HfZrAl (P6₃/mmc) by GGA-PBEsol => V/N 19.6 Å³ per atom
MgAgI₃ (R-3) by r2SCAN+D3(BJ) => V/N 33.3 Å³ per atom
ordered Hg₀.₄Cd₀.₆S₀.₄Te₀.₆ (R3m) by Stillinger-Weber (force field) => V/N 30.0 Å³ per atom
CuIn₂ (Fm-3m) by DFT-LDA => V/N 19.6 Å³ per atom
WRuNi₂ (I-4m2) by MS-B86bl => V/N 12.5 Å³ per atom
NaAg₂InCl₆ (R3) by r2SCAN+SOC => V/N 24.3 Å³ per atom
RhCu2Al4 (Cmmm) by HSE06 hybrid DFT => V/N 14.4 Å³ per atom
MnAl (Pm-3m), under biaxial strain of -1.6% in the (110) plane by GGA-PBEsol => V/N 12.1 Å³ per atom
ordered Mg₀.₅Zn₀.₅O (P4/mmm) by PBEsol+D3 => V/N 9.4 Å³ per atom
In₂Si₂O₇ (C2/m) by SevenNet-l3i5 (machine-learned potential) => V/N 12.4 Å³ per atom; vs experimental value: volume 11.89 Å³/atom (300 K, diffraction)
NaAuGeSe₂ (P2/c) by OFR2 => V/N 24.4 Å³ per atom
Sc₄AsSb₂Bi (P2/m) by HSE06 hybrid DFT => V/N 24.4 Å³ per atom
PbSeS (Pmn2₁) by r2SCAN meta-GGA => V/N 30.0 Å³ per atom
CsRbLiInH₆ (P3m1), under biaxial strain of -1.6% in the (0001) plane by PET-MAD-S 1.6 (machine-learned potential) => V/N 16.6 Å³ per atom
ordered Al₀.₅Ga₀.₅Te (Cm) by rVV10 => V/N 31.7 Å³ per atom
WRhCu₄ (F-43m) by HSE06 hybrid DFT => V/N 12.4 Å³ per atom
TiW (Fd-3m) by r2SCAN meta-GGA => V/N 16.0 Å³ per atom
CaGaAlSe₂S₂ (P2₁) by r2SCAN+D3(BJ)-ATM => V/N 24.2 Å³ per atom
TeO₂ (P4₂/mbc) by HSE06+D3(BJ) => V/N 15.7 Å³ per atom; vs experimental value: TeO2 (P41212): volume 14.66 Å³/atom (diffraction)
ordered Ga₀.₅Al₀.₅As₀.₅Sb₀.₅ (Pmm2) by MACE-MPA-0 (machine-learned potential) => V/N 26.5 Å³ per atom
AgSbSn (Pmc2₁) by r2SCAN meta-GGA => V/N 24.7 Å³ per atom
Y2AgF8 (C2/m) by HSE06 hybrid DFT => V/N 14.8 Å³ per atom
KIn₂TaSe₄ (I-42m) by r2SCAN+D3(BJ) => V/N 30.0 Å³ per atom
C11b Ti₂Pd by r2SCAN+SOC => V/N 15.9 Å³ per atom; vs experimental value: volume 16.00 Å³/atom (diffraction)